DFT results

[r²SCAN+rVV10] tetragonal Sc8 Te1 (110) surface (space group I4/mmm, No. 139): E_surf = 1.02 J m-2
[r²SCAN+rVV10] monoclinic Sn1 Te5 Y5 (001) surface (space group C2/m, No. 12): E_surf = 0.72 J m-2
[r²SCAN] CoGa6Ge2 (space group P-62m): volumetric mass density = 6.93 g/cm³, decomposition energy (negative if stable) = 155 meV/atom, E_coh = 3.21 eV/atom, total DOS at the Fermi energy = 0.28 per eV per atom
[r²SCAN] trigonal N1 O2 Zr8 (space group P3̄m1, No. 164): elongation of the equilibrium crystal habit = 1, flatness of the Wulff construction = 1.04, percentage of total facet area from the dominant form in the equilibrium morphology = 40 %, mean specific surface energy of the Wulff polyhedron = 1.55 J m-2, nanoparticle formation energy (size 5 nm) = -1.158 eV/atom, sphericity of the Wulff shape = 0.93
[r²SCAN] Hf3Tc2Au (space group P4/mmm): volumetric mass density = 14.31 g/cm³, decomposition energy (negative if stable) = -15 meV/atom, E_coh = 6.43 eV/atom, total DOS at the Fermi energy = 0.53 per eV per atom
[a thermal average over PBEsol's bands (fitted to HSE06's)] scheelite-type BaMoO4 (space group I41/a), carriers: electrons (remark: not converged): n-type conductivity effective mass from HSE06 bands = 2.908 m_0
[r²SCAN] trigonal Cd7 Tb2 (112̄0) surface (space group P3̄m1, No. 164) (remark: on (11−20), with the saddle 0.41 eV below the gas): r2SCAN E_act for surface dissociation of H₂O (gas-phase initial state) = 0.00 eV
[r²SCAN+rVV10] K3BP2 (space group C2/c), (11-1) surface: VBM depth below vacuum = 3.19 eV
[r²SCAN] orthorhombic O4 Sr1 Te1 (010) surface (space group Pbcn, No. 60): E_surf = 0.68 J m-2
[G0W0 from r²SCAN] double perovskite Sr₂InTaO₆, start: r²SCAN: minimum direct band gap Eg (G0W0 on r2SCAN) = 6.60 eV, Eg,dir − Eg (G0W0 on r2SCAN) = 0.12 eV; vs experiment: band gap = 3.84 eV (powder, diffuse reflectance)
[r²SCAN+rVV10] rhombohedral ordered ZnTe₀.₂Se₀.₈ (space group R3m, No. 160): G-modulus = 29 GPa, Young's modulus = 75 GPa
[r²SCAN] monoclinic Bi4 La2 O9 (space group C2, No. 5) (remark: without LO-TO splitting): ω_max(Γ) = 595 cm⁻¹
[r²SCAN] Mn5Fe (space group Cmmm): maximum local magnetic moment = 3.53 μ_B, μ_0M_s = 0.00 T, magnitude of the spin polarisation of the Fermi-level density of states = 0.00 %, FM stabilisation energy against the most favourable competing order = -181 meV per magnetic atom
[r²SCAN] monoclinic Ag1 Ir1 S2 (space group P2₁/m, No. 11): r2SCAN-calculated ε_inf = 10.94
[r²SCAN] triclinic As1 F48 Pb7 Rb24 (space group P1, No. 1) (remark: the magnetic order is undecided): magnetic moment = 0.01 μB per atom
[r²SCAN+rVV10] tetragonal Cd2 Cu1 In1 S4 (space group I4̄2m, No. 121): mean atomic volume = 22.9 Å3/atom
[r²SCAN] monoclinic Co2 Ir1 (space group Cm, No. 8) (remark: 38% if the elements aren't told apart): percentage of total facet area from the dominant form in the equilibrium morphology = 23 %
[r²SCAN] cubic Pt7 Ti1 (211) surface (space group Fm3̄m, No. 225): E_surf = 1.97 J m-2
[r²SCAN+U] orthorhombic O3 Sc1 V1 (space group Ibca, No. 73), gap: HSE06, wavelength: 589, thickness: 500: calculated Kane parameter Ep for the transition across the lowest direct bandgap = 0.00 eV
[r²SCAN] hexagonal Hg1 In1 Y1 (101̄2) surface (space group P6₃mc, No. 186) (remark: on the In side of (10−12), C next to In and Y, H to Hg and Y): dissociative chemisorption energy of CH₄ with fragments on neighbouring sites at the r²SCAN level = -0.27 eV
[r²SCAN] orthorhombic YF3 (space group Pnma): volumetric mass density = 5.06 g/cm³, decomposition energy (negative if stable) = -1051 meV/atom, E_coh = 6.18 eV/atom; vs experiment: density = 5.069 g/cm³ (orthorhombic YF3 type, X-ray density, X-ray diffraction), cohesive energy = 6.14 eV per atom (heats of formation)
[r²SCAN, against HSE06's band edges] CuHg2AlSe4 (space group I-4), interstitial N: defect donor level below the conduction band edge = 0.32 eV, deepest defect level measured from the nearest band edge = 0.32 eV
[r²SCAN+U] tetragonal Hg1 Mg24 Ni3 O32 Zn4 (space group I4/mmm, No. 139): E_form = -2.59 eV/atom
[r²SCAN] ZnZr8N4 (space group I4/m): surface energy of the most stable facet and termination in the N-rich limit = 1.68 J m-2, work function of the most stable termination of the lowest-energy surface in the N-rich limit = 3.59 eV
[the study of adsorption in HSE06 (starting from r²SCAN+D4's structures)] trigonal Bi4 Ge1 Te7 (0001) surface (space group P3̄m1, No. 164): E_ads of CO (HSE06) = -0.04 eV
[optB86b-vdW] trigonal Al2 Mg2 S2 Se3 (space group P3̄m1, No. 164): mean atomic volume = 22.1 Å3/atom
[r²SCAN] monoclinic Al1 N3 Si1 Sr1 (space group P2₁, No. 4): E_form = -1.47 eV/atom
[r²SCAN] rhombohedral Mo2 O3 (space group R3̄c, No. 167): mean atomic volume = 10.5 Å3/atom
[r²SCAN+rVV10] Ba3Au2 (space group R-3): K0 = 25 GPa
[HSE06] rhombohedral Ca1 N2 Zr1 (space group R3̄m, No. 166) (remark: with a line 68% as strong at 441 cm⁻¹): HSE06 main Raman peak position in the region above 50 cm⁻¹ = 625 cm⁻¹
[r²SCAN+rVV10] monoclinic As4 Sc8 Se3 (space group C2/m, No. 12): mean atomic volume = 21.1 Å3/atom
[r²SCAN+U] GaZr7Mo8O32 (space group C2): volumetric mass density = 6.53 g/cm³, decomposition energy (negative if stable) = 63 meV/atom